HSEsol gives a (110) film of Ti4AgZn (about 8 Å thick, with Cu for the outermost Ag) a magnetic moment of 0.46 μB per atom.
EAM (force field) gives trigonal Pt2AuAg3 (P-3m1, no. 164) a G_VRH of 42.15 GPa, a Hill Young's modulus EH of 115.5 GPa, an elastic constant C11 of 257.2 GPa, an elastic constant C12 of 143.8 GPa, an elastic constant C13 of 102.7 GPa and an elastic constant C33 of 174.1 GPa.
HSE12+SOC gives the tetragonal InBi(101) surface (P4/nmm, no. 129) (film 6.9 angstroms in thickness) a calculated energy band gap of 0.00 eV.
r2SCAN+D4 gives a neutral vacant Cs site (Va(Cs)) in orthorhombic Cs2ZnSi (Cmcm, no. 63) (vs. pure elements, 32 atoms/cell) an energy of formation of 0.92 eV.
optB88-vdW predicts that the hexagonal NaBC(11-20) surface (P63/mmc, no. 194) (film 8.4 angstroms in thickness) has an ionization potential (IP) of 2.93 eV.
DFT-r2SCAN gives the orthorhombic Rb2PdPtO4(010) surface (Amm2, no. 38) (film 7.3 angstroms in thickness) a WF of 3.74 eV.
DFT-PBEsol gives a (100) film of PdAu2Sn6 (about 10 Å thick (on the ordered crystal's own axes)) (remark: doubtful) a density of electronic states g(E) within roughly 0.2 eV on either side of the Fermi level of 0.540 states/eV per atom.
PET-OMat-S (machine-learned potential) gives Re incorporated on the Nb sublattice (Re(Nb)) in tetragonal LaNbO4 (sublattice concentration 1/8) a ΔE_sub of 4.72 eV.
HISS predicts that the trigonal Th2N2Se(11-20) surface (P-3m1, no. 164) (film 4.0 angstroms in thickness) has an E_vac − E_CBM of 2.23 eV.
vdW-DF-cx gives the tetragonal KRh2P2(101) surface (I4/mmm, no. 139) (film 3.7 angstroms in thickness) a WF of 4.10 eV.
HSE12s predicts that rhombohedral Ca2Rh3Zn (R-3m, no. 166) has a density of electronic states g(E) within roughly 0.4 eV on either side of the Fermi level of 0.415 states/eV per atom.
MACE-MPA-0 (machine-learned potential) gives C substituting for N (site 8 of 8) in Hf2Zr5TaN8 (P1) (1 in 16) a ΔE_sub of 1.50 eV.
DFT-r2SCAN predicts that Ruddlesden–Popper Li2SrTa2O7 (I4/mmm, no. 139) has a length of lattice vector a of 3.948 Å and a unit cell dimension c of 18.17 Å. As measured, it has a = 3.95, c = 18.2 Å (diffraction).
r2SCAN+SOC gives the orthorhombic CsNa2F3(010) surface (Immm, no. 71) (film 6.9 angstroms in thickness) an E_vac − E_CBM of 0.62 eV.
DFT-r2SCAN gives the trigonal Ni2AuCuSn4(10-10) surface (P-3m1, no. 164) (film 3.5 angstroms in thickness) a density of electronic states g(E) within roughly 0.2 eV on either side of the Fermi level of 0.606 states/eV per atom.
r2SCAN+SOC gives Cu10Sn3 (P63/m) (remark: doubtful: it includes the strain energy of another functional's geometry) a ΔEf of 0.03 eV atom⁻¹.
DFT-r2SCAN gives P substituting for As in chalcopyrite ZnSnAs2 (I-42d) (1 in 16) a length of lattice vector a of 5.857 Å, a unit cell dimension c of 11.71 Å, a mean distance between the dopant and its 4 nearest neighbours of 2.469 Å and a relative change in volume per atom of -0.699 %.
SOGGA gives a neutral vacant F site (Va(F)) (site 5 of 6) in a sheet of CaSb2F12 (30-atom simulation cell) a total spin moment per cell of 1 μ_B and a maximum site-projected spin moment of 0.289 μ_B.
DFT-r2SCAN predicts that C incorporated on the O sublattice (C(O)) (site 3 of 4) in tetragonal Ba2LaCu3O7 (P4mm, no. 99) (sublattice concentration 1/28) has a length of lattice vector a of 3.949 Å, a unit cell dimension c of 11.57 Å, a mean distance between the dopant and its 2 nearest neighbours of 1.874 Å and a relative change in volume per atom of 0.951 %.
MS1 predicts that As substituting for Al in Ta2AlC MAX phase (P63/mmc) (1 in 8) has a density of electronic states g(E) within roughly 0.4 eV on either side of the Fermi level of 0.366 states/eV per atom.
DFT-PBEsol gives orthorhombic Zr2CrN3 (Immm, no. 71) a ΔEf of -1.40 eV atom⁻¹.
DFT-r2SCAN predicts that triclinic Mg2Hg4SeS5 (P1, no. 1) has a K0 of 57 GPa.
DFT-PBEsol predicts that the tetragonal NiAlNO(100) surface (P4/nmm, no. 129) (film 7.1 angstroms in thickness) has a WF of 4.22 eV.
HISS predicts that hexagonal Ti2TaCu6 (P6/mmm, no. 191) has a density of electronic states g(E) within roughly 0.2 eV on either side of the Fermi level of 0.367 states/eV per atom.
HSE06+SOC gives a neutral H interstitial in Ca2PbI6 (P-31m) (27-atom cell) a calculated highest occupied to lowest unoccupied eigenvalue gap of 1.956 eV, a total spin moment per cell of 0.985 μ_B, a maximum site-projected spin moment of 0.248 μ_B and a max. abs. orbital moment on a single atom of 0.006 μ_B.
DFT-PBEsol predicts that tetragonal Y3AgCu2 (P4/mmm, no. 123) has a minimum optical phonon frequency ω_min at the Γ point (imaginary modes negative) of 66.18 1/cm.
SOGGA predicts that a neutral V-on-Ga antisite in VRu2Ga (Fm-3m) (32-atom cell, from the pure elements) (remark: doubtful: it includes the strain energy of another functional's geometry) has an energy of formation of 0.57 eV.
N12 gives the (10-10) surface of Rh2Ga2Ge (P-3m1) (10.7 Å film) (remark: doubtful: it includes the strain energy of another functional's geometry) an E_surf of 1.57 J m⁻².
DFT-HSE06 gives the tetragonal MnCo3Al2(101) surface (P4/mmm, no. 123) (film 5.4 angstroms in thickness) a magnetic moment of 1.37 μB per atom.
HSE12s predicts that Cr incorporated on the W sublattice (Cr(W)) in tetragonal WPd3Cu2 (P4/mmm, no. 123) (sublattice concentration 1/4) (remark: doubtful) has a total spin moment per cell of 2.062 μ_B.
r2SCAN+D3(BJ) gives a neutral Y-on-Bi antisite in YGeBi (Cmcm) (30-atom cell, from the pure elements) (remark: doubtful) an energy of formation of -0.15 eV.
PET-OMAD-S (machine-learned potential) predicts that orthorhombic NaLiB2C2 (Pmm2, no. 25) has a G_VRH of 87.81 GPa, a Hill Young's modulus EH of 217.0 GPa, a ΔE_mix vs. P-6m2 NaBC and P-6m2 LiBC of 41.76 meV/atom, a Poisson's ratio (Hill) of 0.235, a longitudinal sound speed in the polycrystalline material of 10.24 km s⁻¹ and a vt (polycrystal) of 6.022 km s⁻¹.